Formula, Symmetry, Case, Theory, Remark, Result, expt.
rhombohedral AsF₆K, -, -1.5% strain applied along the [11-20] axis, PET-MAD-S 1.6 (machine-learned potential), -, volume 13.6 Å³/atom, "unstrained AsF6K (R-3): volume 14.17 Å³/atom (291 K, diffraction)"
wurtzite GaN, P63mc, -, LAK, -, calculated smallest direct gap 2.494 eV, "band gap 3.5 eV (wurtzite, 300 K)"
PdNi4, R-3m, spins ferromagnetic, PW91, doubtful: it includes the strain energy of another functional's geometry, E_form 0.08 eV atom⁻¹, -
SnSiO4, F-43m, -, LDA, -, K_0 111 GPa, -
SnSi5, P3m1, on the lattice of GeSi5, PBEsol, -, nearest-neighbor distance averaged over all atoms 2.323 Å; ⟨d⟩ from the Sn site to its 4 NNs 2.468 Å, -
HfO₄Ti, No. 88, -, PBEsol, -, calculated electronic band gap 3.20 eV, "HfO4Ti (orthorhombic, Pbcn): optical gap 3.42 eV (film, annealed, indirect allowed transition, XPS Hf:Ti 0.38:0.62, optical absorption)"
Mg2Re2O7, Fd-3m, -, PBEsol, -, DOS near E_F (about ±0.4 eV) 0.458 states/eV per atom; spin polarization near the Fermi level 11.26 %, -
CuPt-ordered GaAlAs2, R3m, -, GFN1-xTB (tight binding), -, lowest zone-center optical phonon frequency (negative if imaginary) 43.97 cm⁻¹, -